Compound & Symmetry & Functional & Remark & Result & experiment \\
\hline
CdSnSb$_{2}$ & #156 & PET-OMat-S (machine-learned potential) & - & single-crystal elastic constant C44 11.35 GPa & - \\
In5PAs4 & R3m & SevenNet-l3i5 (machine-learned potential) & - & single-crystal elastic constant C44 20.99 GPa & - \\
Ag$_{4}$Al$_{3}$GaO$_{8}$ & #166 & SevenNet-l3i5 (machine-learned potential) & - & single-crystal elastic constant C44 15.78 GPa; Γ-point frequency of the computational cell's topmost phonon branch 652.6 cm^-1; mixing energy relative to AgGaO$_{2}$ and AgAlO$_{2}$ in the R-3m structure 4.180 meV atom⁻¹; Hill-averaged Poisson ratio 0.349 & - \\
La$_{4}$Hf$_{2}$ZrO$_{12}$ & #148 & MACE-MPA-0 (machine-learned potential) & - & single-crystal elastic constant C44 72.22 GPa; Γ-point frequency of the computational cell's topmost phonon branch 703.4 cm^-1; mixing energy relative to La$_{4}$Zr$_{3}$O$_{12}$ and La$_{4}$Hf$_{3}$O$_{12}$ in the R-3 structure 2.575 meV atom⁻¹; Hill-averaged Poisson ratio 0.287; speed of sound (longitudinal, polycrystalline) 5.622 km/s; isotropic aggregate V$_{S}$ 3.072 km/s & - \\
AgCuSn & #139 & PET-MAD-S 1.6 (machine-learned potential) & - & single-crystal elastic constant C44 6.19 GPa; Hill-averaged Poisson ratio 0.413; speed of sound (longitudinal, polycrystalline) 3.344 km/s; isotropic aggregate V$_{S}$ 1.284 km/s; elastic Debye temperature θ$_{D}$ 164.2 K & - \\
CoAgAl & #156 & EAM (force field) & - & single-crystal elastic constant C44 41.13 GPa; Hill-averaged Poisson ratio 0.343; speed of sound (longitudinal, polycrystalline) 5.209 km/s; isotropic aggregate V$_{S}$ 2.544 km/s; elastic Debye temperature θ$_{D}$ 345.5 K & - \\
ordered HgSe$_{0.8}$Te$_{0.2}$ & #119 & Stillinger-Weber (force field) & - & single-crystal elastic constant C44 21.39 GPa; Hill-averaged Poisson ratio 0.342; speed of sound (longitudinal, polycrystalline) 2.955 km/s; isotropic aggregate V$_{S}$ 1.447 km/s; elastic Debye temperature θ$_{D}$ 157.1 K & - \\
HfWTe$_{8}$ & #89 & PET-OMat-S (machine-learned potential) & - & single-crystal elastic constant C44 8.73 GPa & - \\
Sc$_{2}$S$_{2}$Se & #119 & DFT-r2SCAN & doubtful: the cell is unstable against strain in DFT & single-crystal elastic constant C44 3.42 GPa & - \\
Co$_{3}$NiAg$_{4}$Cu$_{8}$ & #156 & PET-OMat-S (machine-learned potential) & - & single-crystal elastic constant C44 37.78 GPa; Γ-point frequency of the computational cell's topmost phonon branch 272.2 cm^-1; mixing energy relative to CoAgCu$_{2}$ and NiAgCu$_{2}$ in the P3m1 structure 5.209 meV atom⁻¹; Hill-averaged Poisson ratio 0.344; speed of sound (longitudinal, polycrystalline) 4.577 km/s; isotropic aggregate V$_{S}$ 2.234 km/s & - \\
CsRb2TaO8 & I-42m & MACE-MPA-0 (machine-learned potential) & - & single-crystal elastic constant C44 14.09 GPa; Γ-point frequency of the computational cell's topmost phonon branch 828.8 cm^-1; mixing energy relative to Rb$_{3}$TaO$_{8}$ and Cs$_{3}$TaO$_{8}$ in the I-42m structure 1.857 meV atom⁻¹; Hill-averaged Poisson ratio 0.309; speed of sound (longitudinal, polycrystalline) 3.672 km/s; isotropic aggregate V$_{S}$ 1.930 km/s & - \\
Cd$_{3}$HgS$_{3}$Se & #156 & PET-OMat-S+D3(BJ) (machine-learned potential) & - & single-crystal elastic constant C44 12.77 GPa; Hill-averaged Poisson ratio 0.377 & - \\
Sr$_{2}$MnSnO$_{6}$ & #164 & SevenNet-l3i5 (machine-learned potential) & - & single-crystal elastic constant C44 0.57 GPa; Γ-point frequency of the computational cell's topmost phonon branch 637.3 cm^-1; Hill-averaged Poisson ratio 0.380 & - \\
NaScNCl & #160 & DFT-PBEsol & - & single-crystal elastic constant C44 30.42 GPa; Hill-averaged Poisson ratio 0.241; speed of sound (longitudinal, polycrystalline) 6.512 km/s; isotropic aggregate V$_{S}$ 3.804 km/s; elastic Debye temperature θ$_{D}$ 501.1 K & - \\
TiMoN & #109 & MACE-MPA-0 (machine-learned potential) & - & single-crystal elastic constant C44 100.4 GPa; Hill-averaged Poisson ratio 0.325; speed of sound (longitudinal, polycrystalline) 7.065 km/s; isotropic aggregate V$_{S}$ 3.595 km/s; elastic Debye temperature θ$_{D}$ 521.7 K & - \\
Zn6Te5Se & P-4m2 & Stillinger-Weber (force field) & - & single-crystal elastic constant C44 26.71 GPa; Γ-point frequency of the computational cell's topmost phonon branch 303.8 cm^-1 & - \\
ordered Ba$_{0.5}$Sr$_{0.5}$Si$_{2}$ & #119 & PET-OMAD-S (machine-learned potential) & - & single-crystal elastic constant C44 31.93 GPa & - \\
BiSbSeTe$_{2}$ & #160 & SevenNet-l3i5+D3(BJ) (machine-learned potential) & - & single-crystal elastic constant C44 22.79 GPa; Hill-averaged Poisson ratio 0.302 & - \\
HgZnTe2 & P-4m2 & DFT-PBEsol & - & single-crystal elastic constant C44 23.21 GPa; Hill-averaged Poisson ratio 0.330; speed of sound (longitudinal, polycrystalline) 3.130 km/s; isotropic aggregate V$_{S}$ 1.575 km/s; elastic Debye temperature θ$_{D}$ 167.2 K & - \\
Co$_{2}$Cu & #139 & EAM (force field) & - & single-crystal elastic constant C44 94.49 GPa; Hill-averaged Poisson ratio 0.324; speed of sound (longitudinal, polycrystalline) 5.166 km/s; isotropic aggregate V$_{S}$ 2.638 km/s; elastic Debye temperature θ$_{D}$ 391.5 K & - \\
In$_{7}$As$_{6}$Sb & #160 & PET-OMat-S (machine-learned potential) & - & single-crystal elastic constant C44 21.38 GPa & - \\
β-Sn3N4 & P63/m & PET-MAD-S 1.6+D3(BJ) (machine-learned potential) & - & single-crystal elastic constant C44 30.23 GPa; Γ-point frequency of the computational cell's topmost phonon branch 764.1 cm^-1; Hill-averaged Poisson ratio 0.382; empirical Vickers hardness estimate 4.542 GPa; speed of sound (longitudinal, polycrystalline) 5.174 km/s; isotropic aggregate V$_{S}$ 2.260 km/s & Sn3N4 (Fd-3m): nanoindentation hardness = 13 GPa (polycrystal, load 0.003 N, nanoindentation) \\
InGa$_{2}$AlO$_{6}$ & #146 & SevenNet-l3i5 (machine-learned potential) & - & single-crystal elastic constant C44 69.80 GPa; Γ-point frequency of the computational cell's topmost phonon branch 647.4 cm^-1; mixing energy relative to Ga$_{3}$AlO$_{6}$ and In$_{3}$AlO$_{6}$ in the R3 structure 16.22 meV atom⁻¹; Hill-averaged Poisson ratio 0.310; speed of sound (longitudinal, polycrystalline) 7.030 km/s; isotropic aggregate V$_{S}$ 3.687 km/s & - \\
NaBiSSe & #160 & PET-MAD-S 1.6 (machine-learned potential) & - & single-crystal elastic constant C44 24.90 GPa; Hill-averaged Poisson ratio 0.241; speed of sound (longitudinal, polycrystalline) 3.584 km/s; isotropic aggregate V$_{S}$ 2.092 km/s; elastic Debye temperature θ$_{D}$ 234.7 K & - \\
Ru$_{7}$Rh$_{3}$ & #156 & MACE-MPA-0 (machine-learned potential) & - & single-crystal elastic constant C44 152.5 GPa & - \\
KRbZrF6 & P-3m1 & PET-MAD-S 1.6 (machine-learned potential) & - & single-crystal elastic constant C44 15.53 GPa; Γ-point frequency of the computational cell's topmost phonon branch 572.9 cm^-1; Hill-averaged Poisson ratio 0.269; speed of sound (longitudinal, polycrystalline) 3.720 km/s; isotropic aggregate V$_{S}$ 2.093 km/s; elastic Debye temperature θ$_{D}$ 272.5 K & - \\
In3P2Sb & P3m1 & PET-MAD-S 1.6 (machine-learned potential) & - & single-crystal elastic constant C44 23.39 GPa; Hill-averaged Poisson ratio 0.300; empirical Vickers hardness estimate 3.865 GPa; speed of sound (longitudinal, polycrystalline) 4.188 km/s; isotropic aggregate V$_{S}$ 2.236 km/s; elastic Debye temperature θ$_{D}$ 243.3 K & - \\
Ni3SnPbS2 & R-3m & DFT-PBE & - & single-crystal elastic constant C44 37.21 GPa; mixing energy relative to Ni$_{3}$Pb$_{2}$S$_{2}$ and Ni$_{3}$Sn$_{2}$S$_{2}$ in the R-3m structure 6.558 meV atom⁻¹; Hill-averaged Poisson ratio 0.310; speed of sound (longitudinal, polycrystalline) 3.548 km/s; isotropic aggregate V$_{S}$ 1.861 km/s; elastic Debye temperature θ$_{D}$ 238.0 K & - \\
anatase-type SnO$_{2}$ & - & DFT (LDA) & - & single-crystal elastic constant C44 40.91 GPa; Hill-averaged Poisson ratio 0.347; speed of sound (longitudinal, polycrystalline) 6.016 km/s; isotropic aggregate V$_{S}$ 2.913 km/s; elastic Debye temperature θ$_{D}$ 411.6 K & SnO2 (P42/mnm): Poisson's ratio = 0.291 (polycrystal, 293 K); SnO2 (cassiterite, P42/mnm): longitudinal speed of sound = 6.95 km/s; SnO2 (rutile, P42/mnm): transverse speed of sound = 3.84 km/s, Debye temperature = 563 K \\
Al$_{2}$NP & #160 & PET-OMat-S+D3(BJ) (machine-learned potential) & - & single-crystal elastic constant C44 51.91 GPa; Hill-averaged Poisson ratio 0.277; empirical Vickers hardness estimate 9.181 GPa; speed of sound (longitudinal, polycrystalline) 8.425 km/s; isotropic aggregate V$_{S}$ 4.678 km/s; elastic Debye temperature θ$_{D}$ 632.1 K & - \\
Fe2CoNi & I4/mmm & MEAM (force field) & doubtful: it relaxed to a cell whose proportions differ from the given one's by over 8% & single-crystal elastic constant C44 98.54 GPa; Hill-averaged Poisson ratio 0.376; speed of sound (longitudinal, polycrystalline) 5.725 km/s; isotropic aggregate V$_{S}$ 2.556 km/s; elastic Debye temperature θ$_{D}$ 380.0 K & - \\
Hf8C5 & R-3m & PET-OMat-S (machine-learned potential) & - & single-crystal elastic constant C44 89.40 GPa; Hill-averaged Poisson ratio 0.249 & - \\